Calculated properties

- MgCo2O4 [Fd-3m]: r²SCAN maximum local spin moment 0.000 μB
- EuPb3 [P4/mmm]: r²SCAN maximum local spin moment 6.902 μB
- LuMnSi [Pnma]: PBE maximum local spin moment 2.790 μB [measured: ordered moment = 2.18 μB (for Mn, 2 K, neutron diffraction)]
- AgCrS2 [C2/m], -1.2% biaxial strain in the (001) plane: AM05 maximum local spin moment 2.502 μB [measured: unstrained AgCrS2 (R3m): ordered moment = 2.66 μB (for Cr, 1.5 K, neutron powder diffraction)]